When NaHClBr in Cm is calculated with LDA, the direction-averaged hole mass m_h (harmonic mean) is 1.750 m_0. We ran r2SCAN+D3(BJ) on a sheet of InGaS3 in Cmc21 (2 layers) and found that its direction-averaged hole mass m_h (harmonic mean) is 1.615 m_0. We ran r²SCAN on Bi₆Cu₂SiGeSe₁₄ in P3, no. 143 (remark: doubtful) and found that its direction-averaged hole mass m_h (harmonic mean) is 0.923 m_0. When AcCuF₆ in R3̄m, no. 166 is calculated with vdW-DF2 (remark: doubtful), the direction-averaged hole mass m_h (harmonic mean) is 1.639 m_0. When Ca₂BiF in P2₁/c, no. 14 is calculated with r2SCAN+SOC, the direction-averaged hole mass m_h (harmonic mean) is 0.256 m_0. When Rb₂Au₂SeTe in Amm2, no. 38 is calculated with r²SCAN, the direction-averaged hole mass m_h (harmonic mean) is 0.752 m_0. When SrSbAsO₆ in P312, no. 149 is calculated with PBEsol+D3(BJ) (remark: doubtful), the direction-averaged hole mass m_h (harmonic mean) is 4.312 m_0. We ran LDA on CsAuTeSe₂ in C2/c, no. 15 (remark: doubtful) and found that its direction-averaged hole mass m_h (harmonic mean) is 1.486 m_0. When InAl₄PAs₄ in Cm, no. 8 is calculated with r²SCAN, the direction-averaged hole mass m_h (harmonic mean) is 0.294 m_0. We ran GGA-PBEsol on BaSrGa₂F₁₀ in C2, no. 5 (remark: doubtful) and found that its direction-averaged hole mass m_h (harmonic mean) is 8.817 m_0. We ran r²SCAN on Al₂Ga₃N₃As₂ in C2, no. 5 (remark: doubtful) and found that its direction-averaged hole mass m_h (harmonic mean) is 1.845 m_0. When MgCu₂SiSe₃Te in Cm, no. 8 is calculated with optPBE-vdW, the direction-averaged hole mass m_h (harmonic mean) is 0.345 m_0. We ran HSE06 on Li2AgVS3Se in Cm (remark: doubtful) and found that its direction-averaged hole mass m_h (harmonic mean) is 1.274 m_0. We ran r²SCAN on InGa₃Al₄Sb₈ in C2, no. 5 and found that its direction-averaged hole mass m_h (harmonic mean) is 0.125 m_0. When a nanosheet of Hf₃TiS₄Se₄ in Pm, no. 6 (number of layers: 2) is calculated with r2SCAN+D3(BJ), the direction-averaged hole mass m_h (harmonic mean) is 0.205 m_0. We ran r²SCAN on BaPdSeS in P21/m (remark: doubtful) and found that its direction-averaged hole mass m_h (harmonic mean) is 1.552 m_0. When ZnAlAsS in R3m, no. 160 is calculated with r²SCAN, the direction-averaged hole mass m_h (harmonic mean) is 0.305 m_0. We ran r2SCAN+D3(BJ)-ATM on KVCl₆ in F4̄3m, no. 216 (remark: doubtful) and found that its direction-averaged hole mass m_h (harmonic mean) is 1.505 m_0. When ZnP₂ (zinc diphosphide) in Pna2₁, no. 33 is calculated with r2SCAN+D3(BJ), the direction-averaged hole mass m_h (harmonic mean) is 0.405 m_0. Experimentally, ZnP2 (P21/c) has a hole mass of 4.27 m_e (along a, exciton reflectivity and transmission spectra). When AlGaPbBr6 in R3 is calculated with r2SCAN+D3(BJ), the direction-averaged hole mass m_h (harmonic mean) is 1.183 m_0, the Hill-averaged shear modulus G_H is 4.70 GPa, the aggregate Young's modulus Y (VRH) is 12.06 GPa, the c11 is 20.18 GPa, the c12 is 6.45 GPa and the c13 is 3.28 GPa. When BaSnS₃ in C2/m, no. 12 is calculated with mBJ, the direction-averaged hole mass m_h (harmonic mean) is 1.443 m_0 and the median energy of optical transitions is 6.760 eV. When Mg2PbSe2Te in Cmc21 is calculated with HSE06, the direction-averaged hole mass m_h (harmonic mean) is 1.202 m_0. We ran rev-vdW-DF2 on Hf₃Zr₂Se₁₀ in C2/m, no. 12 and found that its direction-averaged hole mass m_h (harmonic mean) is 0.248 m_0. We ran LDA on MgCd₂ZnTe₂S₂ in Cmm2, no. 35 and found that its direction-averaged hole mass m_h (harmonic mean) is 0.262 m_0.